Crystal & Space group & System & Theory & Remark & Volume per atom [Å³ per atom] & measured \\
\hline
ordered Hf0.5Ti0.5O2 & No. 4 & +1% uniaxial strain along [100] & PET-MAD-S 1.6+D3(BJ) (machine-learned potential) & - & 10.6 & - \\
KLaNb2O6 & No. 123 & - & MACE-MPA-0 (machine-learned potential) & - & 13.5 & - \\
HfTiSi4N8 & Pm & - & DFT-PBEsol & - & 11.8 & - \\
InAlN2 & R3m & at 1 GPa & CHGNet 0.3.0 (machine-learned potential) & - & 13.2 & - \\
GeC & P63/mmc & - & GFN1-xTB (tight binding) & doubtful: it relaxed to a cell whose proportions differ from the given one's by over 8% & 19.2 & - \\
CsCl-type AlRu & - & +1% biaxial strain in the (111) plane & PET-MAD-S 1.6 (machine-learned potential) & - & 13.4 & unstrained AlRu (Pm-3m): volume = 13.39 Å³/atom (diffraction) \\
Mo2NbTi & No. 10 & - & DFT-PBEsol & - & 15.9 & - \\
LaPt3Ga2 & P6/mmm & +2% biaxial strain in the (0001) plane & WC & - & 18.6 & - \\
ordered ZnS0.8Se0.2 & No. 160 & -2.25% uniaxial strain along [11-20] & Stillinger-Weber (force field) & - & 20.3 & - \\
Y2O3 & R-3 & at 2 GPa & SevenNet-0 (machine-learned potential) & - & 15.6 & Y2O3 (Ia-3) at ambient pressure: volume = 14.90 Å³/atom (295 K, diffraction) \\
InLi3SrTe4 & No. 215 & - & DFT-r2SCAN & - & 33.9 & - \\
Ni & Fm-3m & - & PBE+rVV10L & - & 10.7 & volume = 10.94 Å³/atom (293 K, diffraction) \\
CaCu5 & No. 191 & - & DFT (LDA) & - & 13.9 & - \\
ordered In0.5Al0.5P & No. 26 & - & DFT (LDA) & - & 22.5 & - \\
MoOS & No. 129 & - & DFT-PBEsol & - & 13.7 & - \\
Cl3NbO & No. 136 & at 1.5 GPa & DFT (LDA) & - & 19.7 & Cl3NbO (P42/mnm) at ambient pressure: volume = 23.40 Å³/atom (diffraction) \\
fcc Pd & - & - & DFT-PBE & - & 15.3 & volume = 14.71 Å³/atom (diffraction) \\
As2In3Sb & No. 8 & Cm order with 50% unlike pairs & DFT-PBEsol & - & 30.3 & - \\
CaCoO2 & P4/mmm & - & MACE-MPA-0 (machine-learned potential) & - & 12.3 & - \\
AlGaO3 & No. 8 & - & PET-MAD-S 1.6 (machine-learned potential) & - & 9.9 & - \\
ClPW & No. 187 & - & DFT (LDA) & - & 16.4 & - \\
Cu5Pt & No. 65 & - & PET-OMAD-S (machine-learned potential) & - & 12.0 & - \\
Bi2Hf4KNaO12 & No. 25 & +1% biaxial strain in the (100) plane & DFT-PBEsol & - & 14.0 & - \\
antifluorite Li2Te & - & at 1.5 GPa & DFT-r2SCAN & - & 21.8 & Li2Te (Fm-3m) at ambient pressure: volume = 22.93 Å³/atom (diffraction) \\
LaLuO3 & No. 140 & - & DFT-PBEsol & - & 14.1 & - \\
fluorite-type H2La & - & - & DFT-r2SCAN & - & 15.2 & volume = 15.17 Å³/atom (diffraction) \\
BaAl2SnO6 & R32 & - & MACE-MPA-0 (machine-learned potential) & - & 11.6 & - \\
zinc-blende OZn & - & - & PBE+D3(BJ) & - & 12.1 & OZn (P63mc): volume = 11.90 Å³/atom (293 K, diffraction) \\
CrReS6 & P4/m & - & PET-OMAD-S (machine-learned potential) & - & 18.9 & - \\
Ba2Mg2NiF10 & C2/m & - & PBE+U & - & 13.8 & - \\
S5Ta2 & No. 10 & at 3 GPa & rev-vdW-DF2 & - & 23.4 & - \\
ordered Hf0.2Zr0.8Se2 & No. 166 & - & DFT-r2SCAN & - & 22.4 & - \\